According to r2SCAN meta-GGA, tetragonal Pt5TlAs (P4/mmm) (remark: doubtful: it includes the strain energy of another functional's geometry) has an E_f of -0.17 eV per atom.
According to DFT (PBEsol), monoclinic SrC2N2Se2 (C2/c) has an E_f of -0.30 eV per atom.
At the DFT (PBEsol) level, tetragonal Hf2NbTiO8 (I-42m) shows an E_f of -3.20 eV per atom.
According to rev-vdW-DF2, trigonal PbSiCSn (P3m1) has an E_f of 0.61 eV per atom.
At the r2SCAN meta-GGA level, cubic Pd2Si (Fm-3m) shows an E_f of -0.62 eV per atom. Experimentally, Pd2Si (P-62m) has a formation enthalpy of -240 kJ/mol (298 K).
According to DFT (PBE), orthorhombic ordered Mg0.5Cd0.5Se0.25Te0.75 (Fmm2) has an E_f of -0.70 eV per atom.
At the r2SCAN meta-GGA level, cubic Pt3Al (remark: doubtful: it includes the strain energy of another functional's geometry) shows an E_f of -0.72 eV per atom. Measurements on Pt3Al (P4/mbm) find a formation enthalpy of -280 kJ/mol (quoted from the de Boer 1988 and Pretorius 1991 compilations).
According to DFT (PBE), monoclinic ZnGaS2Cl (P2/m) has an E_f of -0.52 eV per atom.
According to DFT (PBE), orthorhombic Ag2SiO3 (Cmcm) (remark: doubtful: it includes the strain energy of another functional's geometry) has an E_f of -1.36 eV per atom.
According to PBEsol+D3(BJ), rhombohedral ordered Cd0.5Hg0.5Se0.5Te0.5 (R3m) (remark: doubtful: it includes the strain energy of another functional's geometry) has an E_f of -0.24 eV per atom.
According to SevenNet-l3i5+D3(BJ) (machine-learned potential), monoclinic Al6TeSe2S3 (Cm) has an E_f of -0.71 eV per atom.
At the MS2 level, TiTaNbC3 (Pm) (remark: doubtful: it includes the strain energy of another functional's geometry) shows an E_f of -0.73 eV per atom.